Computed values

Formula & Space group & System & Theory & Remark & Result & experiment \\
\hline
WReSe$_4$ & P$\bar{6}$m2 & at p = 2 GPa & PBE+D3(BJ) & - & density of states N(E) averaged over approximately E$_F$ ± 0.2 eV 0.521 states/eV per atom & - \\
ordered In$_{0.75}$Ga$_{0.25}$Te & P3m1 & - & PBE+D3(BJ) & - & heat of formation -0.27 eV/atom & - \\
HfWO$_4$ & Pmn2$_1$ & - & PBE & - & V/N 12.2 Å^3/atom & - \\
HfWTi$_2$O$_8$ & Pm & -0.5% (001) biaxial strain & SevenNet-0 (machine-learned potential) & - & E(ε) − E(0) 0.336 meV/atom; ⟨σ$_∥$⟩ (tension positive) -0.973 GPa & - \\
ordered Hf$_{0.5}$Ti$_{0.5}$Se$_2$ & Pc & - & PBEsol & doubtful: the gap is so narrow that the bands may be inverted & CBM effective mass 0.66 mₑ & - \\
SrPbBi$_4$O$_8$ & Amm2 & - & MACE-MPA-0 (machine-learned potential) & without LO-TO splitting & maximum zone-center phonon frequency (no LO-TO splitting) 483 cm⁻¹ & - \\
zinc-blende gallium arsenide & - & -0.75% (110) biaxial strain & LDA & - & E(ε) − E(0) 1.280 meV/atom; ⟨σ$_∥$⟩ (tension positive) -1.233 GPa & - \\
InGaB$_2$N$_4$ & Amm2 & - & LDA & - & computed lowest direct band-gap energy E$_{dir}$ 1.989 eV & - \\
Hf$_4$Sn$_2$SiGeO$_{16}$ & Pmmm & - & PBEsol & - & computed lowest direct band-gap energy E$_{dir}$ 1.702 eV & - \\
KInSe$_2$ & I$\bar{4}$2d & -1% (001) biaxial strain & HSE06@PBE & - & computed lowest direct band-gap energy E$_{dir}$ 2.196 eV & KInSe2 (C2/c): band gap = 2.71 eV (film, UV/visible spectroscopy) \\
In$_2$GaAlSe$_6$ & P$\bar{6}$m2 & - & PBEsol & - & density ρ 5.470 g/cm^3; average nearest-neighbour interatomic distance 2.565 angstrom; a 4.171 angstrom; unit-cell edge length c 16.12 angstrom; d$_{avg}$ (Se site to first-shell neighbours) 2.602 angstrom & - \\
tetragonal Ruddlesden-Popper Sr3Hf2O7 & I4/mmm & -2% uniaxial strain along [110] & SevenNet-l3i5 (machine-learned potential) & - & V/N 14.8 Å^3/atom & - \\
TaSiC2 & P3m1 & P3m1 order with 38% unlike pairs & SevenNet-0 (machine-learned potential) & - & V/N 12.2 Å^3/atom & - \\
Gd$_2$LaNi$_{13}$C$_2$ & P6/mmm & - & PBE+U & - & heat of formation -0.23 eV/atom & - \\
WC-type NbN & P-6m2 & - & r²SCAN & - & V/N 11.1 Å^3/atom & volume = 10.44 Å³/atom (diffraction) \\
FeS & P4/nmm & - & PBE+D3(BJ) & - & lowest optical-branch frequency at the BZ center (negative for an imaginary mode) 255.3 cm⁻¹ & - \\
CsB$_2$C$_6$ & Amm2 & -0.8% strain applied along the [010] axis & PBE & - & longest center-to-vertex distance in the C coordination polyhedron 1.538 angstrom; mean ε$_{trans}$ 0.140 % & - \\
YInGa$_2$N$_4$ & I$\bar{4}$ & - & SCAN & - & directionally averaged hole effective mass (harmonic mean) 1.312 mₑ & - \\
PdPtAsI & P3m1 & - & PBEsol & - & density of states N(E) averaged over approximately E$_F$ ± 0.2 eV 0.652 states/eV per atom & - \\
Ti$_2$IrCo$_2$Al & Amm2 & - & r²SCAN & - & computed energy band gap 0.00 eV & - \\
Ir$_2$PtCuAl$_8$ & C222 & - & MACE-MPA-0 (machine-learned potential) & - & heat of formation -0.57 eV/atom & - \\
LaRu$_3$SiSb & P$\bar{6}$m2 & - & PET-OMAD-S (machine-learned potential) & without LO-TO splitting & maximum zone-center phonon frequency (no LO-TO splitting) 385 cm⁻¹ & - \\
ScVSe2Te2 & P-6m2 & - & rVV10 & - & density of states N(E) averaged over approximately E$_F$ ± 0.2 eV 0.649 states/eV per atom; spin polarisation of the electronic states near the Fermi level -3.27 %; maximum site-projected spin moment 1.001 Bohr magnetons & - \\
Ca$_2$PbBr$_6$ & P$\bar{3}$m1 & - & SevenNet-0 (machine-learned potential) & - & compression modulus 32 GPa & - \\